Cu2CdSnO4 in C2/m, No. 12 by vdW-DF-cx -> E_form -1.06 eV atom⁻¹
CaZrTe3 in Pnma, No. 62 by DFT-PBEsol -> computed band gap 0.00 eV
VCo2Al in Fm-3m, No. 225 by DFT-PBEsol -> density of electronic states g(E) within roughly 0.2 eV on either side of the Fermi level 0.536 states/eV per atom, avg. Fermi velocity vF 2.362 10⁵ m/s, electron spin polarization in an energy window around EF 81.93 %, largest atomic spin magnetic moment 0.891 μ_B [expt.: ordered moment = 0.92 μB (for Co)]
In5AlSb6 in Pmm2, No. 25, Al_In^{0} center (site 2 of 3), 24-atom host supercell by DFT-PBEsol -> average outward relaxation of the first-neighbor shell around the defect -0.118 Å, maximum host-atom displacement 0.122 Å
Ta3CN2 in Amm2, No. 38, (010) face, film thickness 13.7 Å by DFT-PBEsol -> workfunction 4.45 eV
wurtzite ZnSe in P63mc, (10-10) surface, 13.8 Å film by DFT-PBEsol -> E_surf 0.37 J m-2 [expt.: ZnSe (F-43m): surface energy = 0.6 J/m² ((110) face, fracture energy, fracture experiments)]
LiAl3 in I4/mmm, No. 139 by DFT-PBE -> unit-cell edge length a 4.036 Å, unit-cell edge length c 8.039 Å, volumetric mass density 2.229 g/cc, mean nearest-neighbor separation 2.848 Å, shortest interatomic distance 2.848 Å
PbSnO2 in R3m, No. 160, (11-20) face, film thickness 7.6 Å by DFT-PBE -> VBM depth below vacuum 4.62 eV